First-principles data

Measurements on bulk LiNbO3 (R3c) find a band gap of 3.97 eV (optical absorption edge). r²SCAN predicts that the (0001) ilmenite-type LiNbO3 surface (t_film = 14.2 Å) has a calculated bandgap of 4.44 eV. GGA-PBE gives PbCaZr2O6 (I-42m) a formation energy from the elements of -2.86 eV per atom. HSE06@PBE gives Ge4Si3 (Cm) a calculated widest DOS gap near the Fermi level EF of 1.058 eV and a calculated E_LUMO − E_HOMO of 1.058 eV. MACE-MPA-0 (machine-learned potential) predicts that a neutral selenium vacancy (next to 3 Ga) in CuGa5Se8 (P-42m) (vs. pure elements, 28 atoms/cell) has a formation enthalpy of 2.55 eV. r²SCAN predicts that InGa2Al2As5 (R3m) has a calculated bandgap of 0.57 eV. vdW-DF2 predicts that the (10-10) surface of LuS (P63/mmc) (15.7 Å film) has a total DOS at the Fermi energy of 0.716 states/eV per atom. Experiment gives ZrO2 (tetragonal, P42/nmc) a mean surface energy of 0.9 J/m² (powder, nanostructure, surface enthalpy, nanocrystalline, area from XRD crystallite size, oxide melt solution calorimetry). WC predicts that the (100) surface of ZrO2 (P42/nmc) (5.4 Å film) (remark: doubtful: it includes the strain energy of another functional's geometry) has a surface energy of 1.84 J/m². When Ru (P63/mmc) is measured, the work function is 4.5 eV. r²SCAN gives the (111) face-centered cubic Ru surface (t_film = 17.6 Å) a work function of 4.97 eV. GGA-PBEsol gives a neutral N vacancy (site 2 of 4) in GeSi2N4 (P21/m) (28-atom cell, from the pure elements) (remark: doubtful) a formation enthalpy of 5.15 eV. PET-OMat-S (machine-learned potential) predicts that NbSnS3Se (Cm) (remark: doubtful: it includes the strain energy of another functional's geometry) has a formation energy from the elements of -0.60 eV per atom. GGA-PBE gives the (10-10) wurtzite BP surface (t_film = 8.3 Å) a VBM depth below vacuum of 5.16 eV. revTPSS gives ordered Sn0.25Si0.5Ge0.25 (P3m1) an atomic volume of 24.4 Å3/atom. GGA-PBEsol predicts that a neutral tin interstitial in SnGe2Si3N8 (Pm) (vs. pure elements, 42 atoms/cell) (remark: doubtful: it includes the strain energy of another functional's geometry) has a formation enthalpy of 3.12 eV. GGA-PBEsol gives SiGeN2O (P21) a modulus of rigidity (Hill average) of 74.50 GPa, a polycrystalline Young's modulus (Hill) of 177.0 GPa, a ΔE_mix vs. Cmc21 Si2N2O and Cmc21 Ge2N2O of 2.529 meV per atom, a Hill-averaged Poisson ratio of 0.188, a longitudinal wave speed cL in a polycrystal of 7.209 km/s and a shear sound speed (polycrystalline) of 4.469 km/s. GGA-PBEsol gives a phosphorus atom occupying a carbon lattice site (site 2 of 3) in Ta3NbC3 (R3m) (sublattice concentration 1/12) an energy of substitution of 1.96 eV. GGA-PBE predicts that a scandium atom occupying a hafnium lattice site in a sheet of HfTaTe4 (25% Sc substitution) has a N(E) within ~0.4 eV of EF of 0.431 states/eV per atom. SCAN predicts that TaVN (P4/nmm) has a N(E) within ~0.4 eV of EF of 0.460 states/eV per atom. LDA gives a sheet of BAs (P63/mmc) (2 ML) an electron affinity χ of 5.01 eV. GGA-PBE predicts that the (10-10) Sc2GaN3 surface (P-3m1) (t_film = 5.5 Å) has an electron affinity χ of 3.32 eV. r²SCAN gives GaAs (R-3m) a unit-cell parameter a of 4.009 Å and a lattice constant c of 19.90 Å. GGA-PBEsol predicts that the (100) surface of Ga3Al2P3As2 (Imm2) (7.8 Å film) has a surface energy of 0.83 J/m². GGA-PBE gives the (010) ordered In0.5Ga0.5N surface (R-3m) (t_film = 9.5 Å) a surface energy of 1.14 J/m². LDA predicts that the (11-20) rhombohedral NaNbO3 surface (R3c) (t_film = 8.1 Å) has a mean distance to the closest neighbouring atom of 1.932 Å, a slab thickness d between the centres of the outermost atoms of 8.817 Å and a minimum distance between any two atoms of 1.729 Å. GGA-PBE predicts that an arsenic atom occupying a silicon lattice site in Sn3Ge2Si (P3m1) (sublattice concentration 1/4) has a unit-cell parameter a of 4.391 Å, a lattice constant c of 10.73 Å, a ⟨d⟩ from the doped site to its 4 NNs of 2.703 Å and a lattice volume change on a per-atom basis of 1.549 %. r2SCAN+rVV10 predicts that PdRu (C2/m) has a N(E) within ~0.4 eV of EF of 1.277 states/eV per atom. GGA-PBEsol gives a zinc atom occupying an aluminum lattice site in MoAlSi (P3212) (sublattice concentration 1/9) a N(E) within ~0.4 eV of EF of 0.430 states/eV per atom. WC predicts that α-quartz GeO2 (P3221) (remark: doubtful) has a hole eff. mass (directional harmonic avg.) of 4.573 m0. GGA-PBEsol gives Au2Ag7In2Sn (Amm2) a formation energy from the elements of 0.02 eV per atom. PBE0 gives a chlorine atom occupying a selenium lattice site (site 1 of 2) in WSeS (P-6m2) (25% Cl substitution) a calculated E_LUMO − E_HOMO of 0.000 eV. r2SCAN+rVV10 gives the (010) TiNbMo2 surface (Imm2) (t_film = 6.6 Å) (remark: doubtful: it includes the strain energy of another functional's geometry) a surface energy of 2.91 J/m². GGA-PBEsol predicts that MgZnSn2O6 (R3) has a calculated bandgap of 1.92 eV. GGA-PBEsol predicts that the (100) TiZnTe4 surface (P2/m) (t_film = 17.7 Å) has a mean distance to the closest neighbouring atom of 2.713 Å, a slab thickness d between the centres of the outermost atoms of 15.29 Å and a minimum distance between any two atoms of 2.655 Å.